Compound, Space group, System, Method, Result, experimental value
hexagonal Cr-Pt compound Cr3Pt, P63/mmc, -, rVV10, volume 13.0 Å³/atom, Cr3Pt (Pm-3n): volume = 13.08 Å³/atom (diffraction)
cubic Ni-Cu-Al compound NiCuAl, F-43m, -, PBE, heat of formation -0.08 eV per atom, -
rhombohedral MgZnO2 (magnesium zinc oxide), R3m, (0001) plane strained biaxially by +1.6%, rigid-ion Morse (force field), total energy per atom referenced to zero strain 4.338 meV per atom; direction-averaged in-plane stress σip (positive for tension) 3.605 GPa, -
Co5Ag6Cu, P3m1, -2.4% biaxial strain in the (10-10) plane, PBE, net magnetization 0.72 μB/atom, -
rhombohedral Ni-Cu-Sn compound Ni3Cu3Sn2, R3m, 1.5 GPa, r2SCAN, volumetric strain -0.942 %, -
tetragonal Co2NiSi6 (cobalt nickel silicide), I4/mmm, (001) plane strained biaxially by -2.4%, r2SCAN, density of states within about 0.2 eV of the Fermi energy 0.232 states/eV per atom; total energy per atom referenced to zero strain 11.10 meV per atom; direction-averaged in-plane stress σip (positive for tension) -6.079 GPa, -
monoclinic ScYTa2O8 (scandium yttrium tantalum oxide), C2, -, PBE0+D3(BJ), computed Eg (direct) 6.365 eV, -
cubic tantalum, Im-3m, -, PBE, crystal density 16.44 g/cm3; ⟨dNN⟩ 2.874 Å; lattice constant a 3.319 Å; Ta-site bond length averaged over the 8 nearest neighbours 2.874 Å, "density = 16.4 g/cm³ (near STP), a = 3.303 Å (293 K, X-ray diffraction)"
cubic BAs, F-43m, -, HSE06@PBE, computed Eg (direct) 4.101 eV, "smallest direct gap = 4.12 eV (zinc blende, 300 K, spectroscopic ellipsometry)"
cubic rubidium tin bromide, Pm-3m, (111) plane strained biaxially by +0.5%, GW (G0W0 from PBE), computed Eg (direct) 1.238 eV, -
beta-quartz silica, -, -1.2% strain applied along the [1-100] axis, PBEsol, total energy per atom referenced to zero strain 0.853 meV per atom; uniaxial normal stress (compression negative) -1.444 GPa, -
WTiSe3Te, -, "2D sheet, +0.75% in-plane biaxial strain", PBE, ⟨dNN⟩ 2.593 Å; thickness between the outermost atoms 3.512 Å; min. W–1NN distance 2.557 Å; maximum distance from W to its first-shell neighbors 2.748 Å, -